Calculated properties

SCAN predicts that Al2NP (11-20) in P3m1, trigonal (t_film = 5.2 Å) has a calculated min. direct gap of 1.999 eV. PBE+D3 gives rhombohedral In2O3 (0001) (t_film = 9.8 Å) a calculated min. direct gap of 1.339 eV. Experimentally, bulk In2O3 (Ia-3) has a band gap of 2.7 eV. PBEsol predicts that ordered Sc0.75In0.25N in R-3m, rhombohedral has a calculated min. direct gap of 1.580 eV. HSE06@PBE gives w-BN (11-20) in P63mc, hexagonal (t_film = 8.9 Å) a calculated min. direct gap of 5.774 eV. In the lab, BN (hexagonal (layered), P63/mmc) shows a smallest direct gap of 6.42 eV (film, 300 K, photocurrent excitation spectroscopy). HSE06@PBE gives the (010) surface of CaF2 in Pmc21 (16.7 Å film) a calculated min. direct gap of 8.051 eV. Measurements on bulk CaF2 (Fm-3m) find a smallest direct gap of 12.1 eV (far-UV reflectance). HSE06 gives CdS (10-10) in P63mc, hexagonal (t_film = 3.6 Å) a calculated min. direct gap of 2.883 eV. Measurements on bulk CdS (sphalerite, F-43m) find a band gap of 2.42 eV (298 K). HSEsol gives Zn3SSe2 (10-10) in P63mc, hexagonal (t_film = 6.9 Å) a calculated min. direct gap of 2.861 eV. PBE+D3(BJ) gives Bi2Sb4Te9 in Cm, monoclinic (remark: doubtful: the gap is so narrow that the bands may be crossed or inverted) a calculated min. direct gap of 0.035 eV.